First-principles data

formula  symmetry  system  functional  remark  highest zone-center phonon frequency [cm⁻¹]  lab value
SrIr2P2  P3221  -  PBEsol  without LO-TO splitting  500  -
Hf2SnS2Se4  P3m1, no. 156  biaxially strained by -1.5% in the (0001) plane  PET-OMAD-S+D3(BJ) (machine-learned potential)  without LO-TO splitting  338  -
KRbCdZn2Se4  Cm  -  SevenNet-l3i5+D3(BJ) (machine-learned potential)  without LO-TO splitting  222  -
CsIn3Br4 (cesium indium bromide)  Cmmm, no. 65  fixed TlIn3Br4 cell  PBEsol  without LO-TO splitting  113  -
Sc3TaO (scandium tantalum oxide)  Pm-3m, no. 221  -  PBEsol  without LO-TO splitting  419  -
infinite-layer CaCuO2  -  under biaxial strain of +3% in the (100) plane, other dimensions fixed  SOGGA  without LO-TO splitting  597  CaCuO2 (infinite-layer, P4/mmm): highest zone-centre phonon = 573 cm⁻¹ (film, 300 K, infrared reflectivity)
RbClF  I4/mmm, no. 139  -  HSE06  without LO-TO splitting  482  -
ordered CuZn2Ge0.5Si0.5  P-6m2, no. 187  -  MACE-MPA-0 (machine-learned potential)  without LO-TO splitting  270  -
Au2Cu3 intermetallic  I4/mmm, no. 139  3 GPa  SevenNet-0 (machine-learned potential)  without LO-TO splitting  189  -
ordered Mg0.75Zn0.25Se  P-43m, no. 215  -  PET-OMat-S (machine-learned potential)  without LO-TO splitting  298  -
SiC  Imm2  at 4 GPa  PBEsol  without LO-TO splitting  944  SiC (3-layer polytype, F-43m) at ambient pressure: highest zone-centre phonon = 795 cm⁻¹ (Raman)
TiRhCu4 intermetallic  F-43m, no. 216  -  PBEsol  without LO-TO splitting  402  -
Mg2SnS3O  Cm, no. 8  [001], [010] shear strain component = +3.6%  PBEsol  without LO-TO splitting  557  -
SrF2  Pnma  -  r²SCAN  without LO-TO splitting  377  SrF2 (fluorite, Fm-3m): highest zone-centre phonon = 383 cm⁻¹ (300 K)
RhPt2Sn intermetallic  P4/mmm, no. 123  -  r²SCAN  without LO-TO splitting  200  -
V2AlC MAX phase  P63/mmc, no. 194  biaxially strained by -0.5% in the (11-20) plane  MACE-MPA-0 (machine-learned potential)  without LO-TO splitting  535  -